Compound	Symmetry	System	Theory	Remark	Calculated band gap [eV]	observed
CsYCdSe3	Cmcm	on the r2SCAN+rVV10 structure	G0W0 from PBE	-	3.45	optical gap = 2.54 eV (for light along the 11.1 Å axis, at an unstated temperature, by optical absorption, on a single crystal)
wurtzite-stannite CdCu2GeS4	-	r2SCAN-optimized structure	HSE06	-	1.68	band gap = 2.04 eV (powder, external quantum efficiency edge)
rhombohedral B4C	-	-	rev-vdW-DF2	-	1.54	band gap = 2.09 eV (boron carbide, exact stoichiometry not stated; later revised value)
CsNbB2O6	Pmn21	on the r2SCAN structure	G0W0 from r2SCAN	-	5.81	-
tetragonal BaC2	I4/mmm	-	vdW-DF3-opt2	-	1.47	-
CoBr2	P-3m1, No. 164	-	HSE06+D3	D3 may have made this false	3.50	CoBr2 (P-3m1): band gap = 3.0 eV (film, 1 layer, scanning tunnelling spectroscopy)
barite-type PbSO4	-	-	PBE0	-	6.32	-
CdTl4I6	P4/mnc, No. 128	-	optB86b-vdW	-	1.95	band gap = 2.8 eV